DFT results

Al2AsSb (Pmm2); HSE06; computed band gap 1.30 eV
VBGe₂ (P3m1); HSE06; computed band gap 0.00 eV
AlIn₅As₂Sb₄ (Pm); PBEsol; computed band gap 0.00 eV
(1 0 0)-oriented silver selenide surface (Cmcm), 4.5 Å thick film; RPBE; computed band gap 1.99 eV; vs experimental value: bulk Ag2Se (P212121): band gap = 0.2 eV (polycrystal)